Calculated properties

At the PBE level, c-zirconia (at 6 GPa) shows a unit-cell parameter a of 5.075 Å, a crystal density of 6.262 g/cm^3 and a mean nearest-neighbour distance of 2.197 Å. In the lab, ZrO2 (cubic, Fm-3m) at ambient pressure shows a density of 5.9 g/cm³ (stabilised with CaO). In the lab, ZrO2 (fluorite, Fm-3m) at ambient pressure shows a = 5.08 Å.
At the PBEsol level, monoclinic WTa₂C₃ (C2/m) ((001) in-plane biaxial strain of +0.5%) shows a unit-cell parameter a of 13.64 Å, a lattice parameter b of 3.136 Å, a cell length c of 6.204 Å, a crystal density of 14.96 g/cm^3, a mean nearest-neighbour distance of 2.199 Å and a minimum first-shell distance around C of 2.193 Å.
According to PBE, monoclinic Pt₃NiSi₄ (Pm) ((001) in-plane biaxial strain of -2.4%) has a unit-cell parameter a of 5.371 Å, a lattice parameter b of 3.485 Å, a cell length c of 6.098 Å, a crystal density of 11.00 g/cm^3, a mean nearest-neighbour distance of 2.385 Å and a minimum first-shell distance around Ni of 2.356 Å.
At the PBE level, orthorhombic ordered Hf₀.₅Ti₀.₅Si₂ (F222) (+1% uniaxial deformation along [001]) shows a unit-cell parameter a of 4.929 Å, a lattice parameter b of 8.467 Å, a cell length c of 8.839 Å, a crystal density of 6.099 g/cm^3, a mean nearest-neighbour distance of 2.611 Å and a minimum first-shell distance around Si of 2.594 Å.
According to PBEsol, monoclinic Zr₂HfN₃ (C2/m) has a unit-cell parameter a of 5.553 Å, a lattice parameter b of 9.622 Å, a cell length c of 5.557 Å, a crystal density of 9.558 g/cm^3, a mean nearest-neighbour distance of 2.249 Å and a conventional unit-cell parameter β of 109.4 degrees.
At the r²SCAN level, monoclinic SnGeSi₂O₈ (Pm) (+0.8% uniaxial deformation along [001]) shows a unit-cell parameter a of 4.338 Å, a lattice parameter b of 2.859 Å, a cell length c of 8.933 Å, a crystal density of 5.628 g/cm^3, a mean nearest-neighbour distance of 1.832 Å and a minimum first-shell distance around Sn of 1.987 Å.
At the PBEsol level, orthorhombic nickel germanide shows a unit-cell parameter a of 5.321 Å, a lattice parameter b of 3.433 Å, a cell length c of 5.739 Å, a crystal density of 8.321 g/cm^3 and a mean nearest-neighbour distance of 2.322 Å. In the lab, it shows a = 5.4, b = 3.45, c = 5.85 Å (powder, X-ray diffraction, on the paper's own axes).
According to PBEsol, ferroelectric lithium tantalate (R3c) ((0001) in-plane biaxial strain of -1.5%) has a unit-cell parameter a of 5.067 Å, a cell length c of 13.91 Å, a crystal density of 7.597 g/cm^3, a mean nearest-neighbour distance of 1.933 Å, a minimum first-shell distance around Li of 1.999 Å and a maximum first-shell bond length around lithium of 2.256 Å. Experiment gives unstrained LiTaO3 (3m, R3c) a density of 7.45 g/cm³ (single crystal). Experiment gives unstrained LiTaO3 (rhombohedral perovskite, R3c) a = 5.153, c = 13.78 Å.
At the PBEsol level, trigonal ordered Sn₀.₂₅Ge₀.₇₅ (P3m1) ((0001) in-plane biaxial strain of +1.6%) shows a unit-cell parameter a of 4.221 Å, a cell length c of 6.836 Å, a crystal density of 5.300 g/cm^3, a mean nearest-neighbour distance of 2.531 Å, a minimum first-shell distance around Sn of 2.612 Å and a maximum first-shell bond length around tin of 2.658 Å.
At the rev-vdW-DF2 level, monoclinic PdPtSe₄ (P2₁/c) shows a unit-cell parameter a of 7.800 Å, a lattice parameter b of 5.785 Å, a cell length c of 5.922 Å, a crystal density of 7.674 g/cm^3, a mean nearest-neighbour distance of 2.448 Å and a conventional unit-cell parameter β of 91.14 degrees.
According to PBE, trigonal ordered Hg₀.₂₅Zn₀.₇₅S (P3m1) ((0001) in-plane biaxial strain of -1.5%) has a unit-cell parameter a of 3.869 Å, a cell length c of 13.15 Å, a crystal density of 5.114 g/cm^3, a mean nearest-neighbour distance of 2.374 Å, a minimum first-shell distance around Hg of 2.534 Å and a maximum first-shell bond length around mercury of 2.538 Å.
According to PBE, hexagonal Co₆MgGe₃Si₃ (P-6m2) has a unit-cell parameter a of 4.995 Å, a cell length c of 7.533 Å, a crystal density of 6.939 g/cm^3, a mean nearest-neighbour distance of 2.380 Å, a minimum first-shell distance around Ge of 2.409 Å and a maximum first-shell bond length around germanium of 2.593 Å.
According to PBEsol, Bi2FeAlO6 (R3) (+1% biaxial strain in the (0001) plane) (remark: not the ground state) has a unit-cell parameter a of 5.543 Å, a cell length c of 13.50 Å, a crystal density of 8.278 g/cm^3, a mean nearest-neighbour distance of 2.007 Å, a minimum first-shell distance around Bi of 2.297 Å and a maximum first-shell bond length around bismuth of 2.484 Å.
According to r²SCAN, monoclinic GaInTeSe (P2/m) (at 1 GPa) has a unit-cell parameter a of 7.101 Å, a lattice parameter b of 4.170 Å, a cell length c of 10.23 Å, a crystal density of 6.430 g/cm^3, a mean nearest-neighbour distance of 2.872 Å and a minimum first-shell distance around Se of 2.841 Å.
At the r²SCAN level, monoclinic NiPd₃Pt₄Si₈ (Pm) ((001) in-plane biaxial strain of +3%) shows a unit-cell parameter a of 6.175 Å, a lattice parameter b of 3.624 Å, a cell length c of 10.80 Å, a crystal density of 9.504 g/cm^3, a mean nearest-neighbour distance of 2.413 Å and a minimum first-shell distance around Ni of 2.361 Å.
At the PBE level, cubic OsMnVZr (F-43m) shows a unit-cell parameter a of 6.199 Å, a crystal density of 10.80 g/cm^3 and a mean nearest-neighbour distance of 2.684 Å.
At the PBE level, orthorhombic Al₂Co₂Y₅ (Pbam) shows a unit-cell parameter a of 7.081 Å, a lattice parameter b of 14.01 Å and a cell length c of 4.137 Å.
According to PBEsol, orthorhombic MnTaB₂ (Amm2) ((010) in-plane biaxial strain of +1.5%) has a unit-cell parameter a of 3.071 Å, a lattice parameter b of 3.122 Å, a cell length c of 8.264 Å, a crystal density of 10.79 g/cm^3, a mean nearest-neighbour distance of 2.046 Å and a minimum first-shell distance around B of 1.816 Å.
According to PBEsol, ceria (CeO₂) (Fm-3m) ((111) in-plane biaxial strain of -1%) has a unit-cell parameter a of 5.383 Å, a crystal density of 7.333 g/cm^3, a mean nearest-neighbour distance of 2.321 Å, a minimum first-shell distance around Ce of 2.321 Å, a maximum first-shell bond length around cerium of 2.360 Å and an εzz (z normal to the (111) plane) of 1.142 %. In experiments on unstrained CeO2 (cubic, Fm-3m), the density is 7.13 g/cm³ (polycrystal, 294 K). In experiments on unstrained CeO2 (fluorite type, Fm-3m), a = 5.409 Å.
At the PBE level, hexagonal zinc telluride (P6₄22) shows a unit-cell parameter a of 4.346 Å, a cell length c of 9.767 Å, a crystal density of 6.016 g/cm^3 and a mean nearest-neighbour distance of 2.715 Å. In experiments on ZnTe (F-43m), the density is 5.54 g/cm³ (286 K).
According to LDA, orthorhombic Ru₂AsS (Pmm2) (at 5 GPa) has a unit-cell parameter a of 2.838 Å, a lattice parameter b of 3.509 Å, a cell length c of 5.723 Å, a crystal density of 9.006 g/cm^3, a mean nearest-neighbour distance of 2.361 Å and a minimum first-shell distance around Ru of 2.287 Å.
According to PBEsol, Li2VBiO6 (R3) has a unit-cell parameter a of 5.209 Å, a cell length c of 14.06 Å, a crystal density of 5.575 g/cm^3, a mean nearest-neighbour distance of 1.923 Å, a minimum first-shell distance around Bi of 2.056 Å and a maximum first-shell bond length around bismuth of 2.222 Å.
According to PBEsol, tetragonal CuCoLa₂Sb₄ (P-4m2) has a unit-cell parameter a of 4.385 Å, a cell length c of 9.894 Å, a crystal density of 7.746 g/cm^3, a mean nearest-neighbour distance of 2.870 Å, a minimum first-shell distance around La of 3.241 Å and a maximum first-shell bond length around lanthanum of 3.726 Å.
At the PBEsol level, MnFe2Pt3Ni6 (Pmm2) (+2.4% biaxial strain in the (100) plane) shows a unit-cell parameter a of 3.526 Å, a lattice parameter b of 3.741 Å, a cell length c of 11.12 Å, a crystal density of 12.50 g/cm^3, a mean nearest-neighbour distance of 2.510 Å and a minimum first-shell distance around Fe of 2.436 Å.